Calculated properties

With DFT-LDA, we obtain for a free-standing 2D crystal of 2H-TaS2 (1-layer-thick film) a formation energy per atom of -1.2 eV per atom.
Calculations on a sheet of Si2AsP with DFT-LDA yield a formation energy per atom of -0.1 eV per atom.
With SevenNet-0 (machine-learned potential), we obtain for Th4O4SeS3 (I4mm) a formation energy per atom of -3.0 eV per atom.
With revPBE, we obtain for cubic ordered Al0.75In0.25As (P-43m) (remark: doubtful: it includes the strain energy of another functional's geometry) a formation energy per atom of -0.4 eV per atom.
Calculations on Mg3ZnO4 (Cmmm) with BLYP+D3 yield a formation energy per atom of -2.7 eV per atom.
In experiments on NiS2 (Pa-3), the formation enthalpy is -131.38 kJ/mol (298 K). With WC, we obtain for orthorhombic NiS2 (Pnma) (remark: doubtful: it includes the strain energy of another functional's geometry) a formation energy per atom of -0.4 eV per atom.
Calculations on monoclinic Ir2B3 (C2/m) with PET-MAD-S 1.6 (machine-learned potential) yield a formation energy per atom of -0.1 eV per atom.
With DFT (PBE), we obtain for orthorhombic ordered Si0.5Ge0.5 (Iba2) a formation energy per atom of 0.2 eV per atom.
Calculations on a sheet of B2CSe (R3m) (1 layer) with r2SCAN+rVV10 (remark: doubtful: it includes the strain energy of another functional's geometry) yield a formation energy per atom of 0.2 eV per atom.
Calculations on hexagonal TiMoN2 (P-6m2) with DFT-LDA yield a formation energy per atom of -1.4 eV per atom.
With DFT (PBE), we obtain for TaNbBr5Cl3 (P1) (remark: doubtful: it includes the strain energy of another functional's geometry) a formation energy per atom of -1.2 eV per atom.
With PET-OMat-S (machine-learned potential), we obtain for a sheet of V2MoReS8 a formation energy per atom of -0.9 eV per atom.
With PET-MAD-S 1.6 (machine-learned potential), we obtain for tetragonal ordered HfTa0.5Nb0.5C2 (P4/mmm) a formation energy per atom of -0.9 eV per atom.
Calculations on monoclinic LuInO3 (C2/m) with DFT (PBE) yield a formation energy per atom of -2.6 eV per atom.
Calculations on rhombohedral GaAlO3 (R3m) with DFT (PBEsol) yield a formation energy per atom of -2.5 eV per atom.
Calculations on Zn4TeSe2S (P-42m) with PBEsol+D3(BJ) yield a formation energy per atom of -0.6 eV per atom.
With RPBE, we obtain for rhombohedral MgScGaO4 (R3m) (remark: doubtful: it includes the strain energy of another functional's geometry) a formation energy per atom of -2.5 eV per atom.
When TiH2 (Fm-3m) is measured, the formation enthalpy is -144.4 kJ/mol (powder, experimental value quoted from a compilation). Calculations on δ-TiH2 (Fm-3m) with AM05 (remark: doubtful: it includes the strain energy of another functional's geometry) yield a formation energy per atom of -0.6 eV per atom.
Calculations on rhombohedral ordered Mg0.5Zn0.5GeO3 (R3) with PBE+D3 yield a formation energy per atom of -2.0 eV per atom.
With PET-OMat-S (machine-learned potential), we obtain for orthorhombic NbPSe (Immm) a formation energy per atom of -0.7 eV per atom.
Calculations on 1T-NbSe2 (P-3m1) with DFT (r2SCAN) (remark: doubtful: it includes the strain energy of another functional's geometry) yield a formation energy per atom of -0.9 eV per atom.
With DFT (PBE), we obtain for GaAlAs2 (P3m1) (remark: doubtful: it includes the strain energy of another functional's geometry) a formation energy per atom of -0.4 eV per atom.
With r2SCAN+rVV10, we obtain for orthorhombic Ti3NbN4 (Cmmm) a formation energy per atom of -1.8 eV per atom.
Calculations on Sn3GeS4Se4 (P3m1) with vdW-DF-C09 (remark: doubtful: it includes the strain energy of another functional's geometry) yield a formation energy per atom of -0.4 eV per atom.
With DFT (PBEsol), we obtain for monoclinic GeSi2O6 (C2) a formation energy per atom of -2.5 eV per atom.
Calculations on rhombohedral TiTaC2 (R-3m) with DFT-LDA (remark: doubtful: it includes the strain energy of another functional's geometry) yield a formation energy per atom of -0.9 eV per atom.
With MACE-MPA-0 (machine-learned potential), we obtain for orthorhombic ordered SrHf0.25Zr0.25Ti0.5O3 (Pmm2) a formation energy per atom of -3.4 eV per atom.
With DFT (PBE), we obtain for tetragonal Sc2YN3 (I4/mmm) (remark: doubtful: it includes the strain energy of another functional's geometry) a formation energy per atom of -2.0 eV per atom.
With PBE+D3, we obtain for orthorhombic InGaAlAs3 (Imm2) (remark: doubtful: it includes the strain energy of another functional's geometry) a formation energy per atom of -0.3 eV per atom.
Calculations on Mg8LaPr3 (P-4m2) with DFT (PBE) yield a formation energy per atom of -0.1 eV per atom.
Calculations on YTaGa6 (I4mm) with DFT (PBE) yield a formation energy per atom of -0.3 eV per atom.
Calculations on InGa2P2As (Cm) with DFT (r2SCAN) yield a formation energy per atom of -0.4 eV per atom.